Formula	Symmetry	System	Functional	Remark	Result	expt.
rhombohedral perovskite lanthanum gallate	-	-	HSEsol	-	calculated widest gap near the Fermi level 5.396 eV; calculated gap between filled and empty levels 5.396 eV	LaGaO3 (orthorhombic perovskite, Pnma): band gap = 4.4 eV
lithium sulfate	Cmcm, orthorhombic	neutral vacant oxygen site (VO) (2-fold site), 42-atom simulation cell	LDA	-	calculated widest gap near the Fermi level 5.662 eV; calculated gap between filled and empty levels 5.662 eV	-
RaCuB₂O₅	C2, monoclinic	gold at the copper position (AuCu), 1 out of 6	PBEsol	doubtful: the cell isn't fully relaxed	calculated widest gap near the Fermi level 1.670 eV; calculated gap between filled and empty levels 0.223 eV	-
InGa₃Al₄Se₈	P3m1, trigonal	neutral antisite gallium on the selenium sublattice (GaSe) (site 5 of 8), 48-atom simulation cell	HSE06+D3(BJ)	-	calculated widest gap near the Fermi level 0.507 eV; calculated gap between filled and empty levels 0.000 eV; net spin moment of the cell 1 μB; largest spin moment on one atom 0.168 μB	-
InLiI4O12	-	I-site Ti (site 2 of 2) in a sheet, 1/8 substitution	HSE06	doubtful	calculated widest gap near the Fermi level 3.191 eV	-
Rb₂LiVO₄	Cmc2₁, orthorhombic	neutral vacant rubidium site (Va_Rb) (7-fold site), 32-atom simulation cell	HSE06	-	calculated widest gap near the Fermi level 4.821 eV; calculated gap between filled and empty levels 0.031 eV; net spin moment of the cell 1 μB; largest spin moment on one atom 0.205 μB	Rb2LiVO4 (Cmc21): optical gap = 3.8 eV (at an unstated temperature, by diffuse reflectance, on a polycrystalline sample)
CdZn₄O₅	Imm2, orthorhombic	-	MGGAC	-	calculated widest gap near the Fermi level 0.870 eV; calculated gap between filled and empty levels 0.870 eV	-
NaICl2	P63/mmc	Se substituting for I, 1 in 8	LDA	-	calculated widest gap near the Fermi level 0.566 eV; calculated gap between filled and empty levels 0.000 eV	-
CaY₂SnO₆	R3, rhombohedral	indium at the calcium position (InCa), 1 out of 4	LDA	-	calculated widest gap near the Fermi level 2.841 eV; calculated gap between filled and empty levels 0.000 eV	-
tribarium tungstate	C2/m, monoclinic	arsenic at the oxygen position (AsO) (3-fold site), 1 out of 24	r²SCAN	-	calculated widest gap near the Fermi level 1.090 eV; calculated gap between filled and empty levels 1.090 eV	-
RbPS₃	Immm, orthorhombic	neutral vacant phosphorus site (VP), 40-atom simulation cell	r2SCAN+D3(BJ)-ATM	-	calculated widest gap near the Fermi level 1.484 eV; calculated gap between filled and empty levels 0.567 eV	-
manganese dicyanamide	P4₂/mnm, tetragonal	boron at the carbon position (BC), x_B = 6.25%	HSE06	not the ground state	calculated widest gap near the Fermi level 3.047 eV; calculated gap between filled and empty levels 3.047 eV; net spin moment of the cell 19 μB; largest spin moment on one atom 4.426 μB	-
SrInGeH	P3m1, trigonal	neutral vacant indium site (VIn), 36-atom simulation cell	HSE06	-	calculated widest gap near the Fermi level 0.722 eV; calculated gap between filled and empty levels 0.000 eV	-
YScAs2O8	I-4m2	neutral As vacancy (site 2 of 2), 36-atom cell	DD-RSH-CAM	doubtful	calculated widest gap near the Fermi level 2.487 eV	-
Ge₈S₃Se₅	P1, triclinic	-	r²SCAN	-	calculated widest gap near the Fermi level 1.173 eV; calculated gap between filled and empty levels 1.173 eV	-
orthorhombic lanthanum indate	Pnma, orthorhombic	-	WC	-	calculated widest gap near the Fermi level 2.846 eV; calculated gap between filled and empty levels 2.846 eV	-
copper zinc silicon sulfide	Pmn2₁, orthorhombic	rhenium at the silicon position (ReSi), 1 out of 4	HSE06	-	calculated widest gap near the Fermi level 1.213 eV; calculated gap between filled and empty levels 1.213 eV; net spin moment of the cell 1 μB; largest spin moment on one atom 0.545 μB	undoped Cu2ZnSiS4 (orthorhombic, wurtzite-derived, Pmn21): band gap = 3.25 eV
WMoSSe3	Pmm2	neutral Mo-on-Se antisite (site 2 of 3), 48-atom cell	HISS	doubtful	calculated widest gap near the Fermi level 1.530 eV; calculated gap between filled and empty levels 1.530 eV; net spin moment of the cell 2 μB; largest spin moment on one atom 2.183 μB	-
nickel metavanadate	Amm2, orthorhombic	-	HLE17	-	calculated widest gap near the Fermi level 1.329 eV; calculated gap between filled and empty levels 1.329 eV	-
beta-strontium orthosilicate	P2₁/c, monoclinic	cadmium at the silicon position (CdSi), 1 out of 4	TASK	-	calculated widest gap near the Fermi level 4.089 eV; calculated gap between filled and empty levels 0.734 eV	-
Hg₂Zn₄STe₅	P1, triclinic	copper at the zinc position (CuZn) (site 4 of 4), 1 out of 12	HSE06	-	calculated widest gap near the Fermi level 1.016 eV; calculated gap between filled and empty levels 0.000 eV	-
Ba₅Co₅O₁₄	P3̄m1, trigonal	hafnium at the barium position (HfBa) (6-fold site), 1 out of 5	HSE06	-	calculated widest gap near the Fermi level 2.478 eV; calculated gap between filled and empty levels 2.478 eV; net spin moment of the cell 9 μB; largest spin moment on one atom 2.949 μB	-
Al₂PAs	C222, orthorhombic	germanium at the arsenic position (GeAs) (site 1 of 2), 1 out of 12	GAM	-	calculated widest gap near the Fermi level 1.649 eV; calculated gap between filled and empty levels 0.000 eV	-
KLi₆BiO₆	R3̄m, rhombohedral	neutral vacant lithium site (VLi), 28-atom simulation cell	HSE06	-	calculated widest gap near the Fermi level 2.802 eV; calculated gap between filled and empty levels 0.000 eV; net spin moment of the cell 1 μB; largest spin moment on one atom 0.123 μB	-